[rev-vdW-DF2] Mo3Al2C (P4132), Mn substituting for Mo, 1 in 12: N(E) within ~0.4 eV of EF = 0.636 states/eV per atom, electron spin polarization in an energy window around EF = 1.26 %, M_tot per cell = 2.511 Bohr magnetons, highest spin moment of any atom = 2.188 Bohr magnetons
[LDA] TiRuRhZn (F-43m): N(E) within ~0.2 eV of EF = 0.817 states/eV per atom, mean carrier speed at the Fermi energy = 3.391 10⁵ m/s
[r2SCAN] Zr3Si5C8 (P3m1), Ge substituting for C (site 5 of 8), 1 in 24: cell parameter a = 3.280 angstrom, cell parameter along the c axis = 22.09 angstrom, mean dopant–neighbour distance over the 3 closest atoms = 2.375 angstrom, atomic volume change ΔΩ/Ω0 = 2.608 %
[HSE06] Nb2WMo4 (R3m), chromium replacing molybdenum (next to 4 Mo and 4 Nb), 1 of 16 replaced (remark: doubtful: it includes the strain energy of another functional's geometry): substitution energy E_sub = 1.50 eV
[PBEsol] IrRh5Pt4 (P4/mmm), silver replacing rhodium (site 2 of 3), 20% Ag-doped: N(E) within ~0.4 eV of EF = 1.284 states/eV per atom
[OFR2] Zr6AuBi2 (P31m), hafnium replacing zirconium (11-fold site), 1 of 18 replaced (remark: doubtful: it includes the strain energy of another functional's geometry): substitution energy E_sub = 0.41 eV
[HSEsol] SrVO3 (P2_1/m), (010) surface, film 7.9 angstroms in thickness: electron affinity = 1.69 eV
[MACE-MPA-0 (machine-learned potential)] Hf6MoAl (I4/mmm): atomic volume = 20.3 A^3/atom
[PET-OMat-S (machine-learned potential)] VCr3Al5 (Imm2) (remark: doubtful: the cell and its end members may not have kept one structure): mixing enthalpy with respect to I4/mmm V4Al5 and I4/mmm Cr4Al5 = 4.555 meV per atom
[PBEsol] Hf2CuIn (I4/mmm), (100) surface, 11.0 Å film: N(E) within ~0.2 eV of EF = 0.941 states/eV per atom
[HSE06] Ca3Mg4 (P63/m): N(E) within ~0.4 eV of EF = 0.624 states/eV per atom
[r2SCAN] palladium(II) selenide (PdSe) (P4_2/mmc), (101) surface, film 6.3 angstroms in thickness: valence band maximum below the vacuum level = 5.30 eV
[HSE12s] Sr3PtGa3Ge2 (P-62m), (10-10) surface, 18.6 Å film: N(E) within ~0.2 eV of EF = 0.421 states/eV per atom
[B3PW91] β-B3Si, sulfur replacing silicon (site 2 of 2), 1 of 8 replaced: calculated maximum bandgap in the neighbourhood of the Fermi energy = 1.656 eV, calculated HOMO-LUMO energy gap ΔEHL = 1.656 eV; vs expt.: undoped B3Si (Imma): band gap 2.0 eV (diffuse reflectance)
[vdW-DF-cx] BaLa3 (P4/mmm), (110) surface, film 10.5 angstroms in thickness: vacuum work function = 1.37 eV
[HSEsol] Ca3Ga2Ge2 (Immm), (010) surface, film 11.1 angstroms in thickness: calculated bandgap energy = 0.00 eV
[r2SCAN] Hf6PtP2 (P-62m), (10-10) surface, 6.3 Å film: average nearest-neighbour interatomic distance = 2.688 angstrom, distance between the top and bottom atomic planes of the slab = 4.795 angstrom, smallest interatomic separation = 2.671 angstrom
[LDA] SnGe7C2 (I-4m2), neutral Ge vacancy (site 2 of 4), 50-atom cell, from the pure elements (remark: doubtful: it includes the strain energy of another functional's geometry): formation energy E_f = 0.88 eV
[PET-OMat-S (machine-learned potential)] V3Cr2Ru (P4/mmm): single-crystal elastic constant C44 = 53.42 GPa, polycrystalline Poisson's ratio ν (Hill average) = 0.338, vL (polycrystal) = 6.551 km/s, polycrystalline transverse sound velocity = 3.242 km/s, Debye temperature from elastic constants = 463.7 K
[r2SCAN] Mn2AgAl3 (P4/mmm), (110) surface, 7.8 Å film: electron spin polarization in an energy window around EF = -29.65 %, highest spin moment of any atom = 3.805 Bohr magnetons
[HISS] TiNi2Al5 (P2/m), In substituting for Al (site 3 of 4), 1 in 20: N(E) within ~0.4 eV of EF = 0.373 states/eV per atom
[PBEsol+DMFT] K2Rh2SeS3 (Cm): largest screened d-shell local moment in the paramagnetic phase = 0.000 Bohr magnetons, maximum instantaneous local moment of a d shell = 1.161 Bohr magnetons
[HSE06] RhPd3Ge4 (Pm), neutral rhodium antisite on the germanium site (site 1 of 4), 32-atom supercell: N(E) within ~0.4 eV of EF = 0.311 states/eV per atom
[PET-MAD-S 1.6 (machine-learned potential)] Cs2AsPS6 (Imm2): bulk modulus B = 10 GPa
[PBEsol] InAl3PAs3 (R3m), (11-20) surface, film 10.1 angstroms in thickness: specific surface energy = 0.77 J m-2
[r2SCAN-L] RbH4VO2F4 (C2/c), neutral vacant oxygen site, 24-atom supercell: M_tot per cell = 4 Bohr magnetons, highest spin moment of any atom = 1.839 Bohr magnetons
[PBEsol] Zr3Mn2Zn (P4/mmm), (110) surface, film 4.5 angstroms in thickness: vacuum work function = 3.91 eV
[PBEsol] Ca2Zn3Ge (Pmc2_1), (110) surface, film 3.8 angstroms in thickness: average nearest-neighbour interatomic distance = 2.659 angstrom, distance between the top and bottom atomic planes of the slab = 2.954 angstrom, smallest interatomic separation = 2.459 angstrom
[WC] HfPd4Zn5 (P4/mmm), (101) surface, 9.1 Å film: vacuum work function = 4.05 eV
[PBEsol] SrRu2IrGa4 (R-3m), neutral Sr vacancy, 32-atom cell: N(E) within ~0.4 eV of EF = 0.558 states/eV per atom
[r2SCAN] TaNb7C4 (P-1), far pair: N(E) within ~0.4 eV of EF = 0.350 states/eV per atom
[GFN1-xTB (tight binding)] SnGe7 (P-4m2), neutral vacant germanium site (site 2 of 4), 32-atom supercell: calculated HOMO-LUMO energy gap ΔEHL = 0.000 eV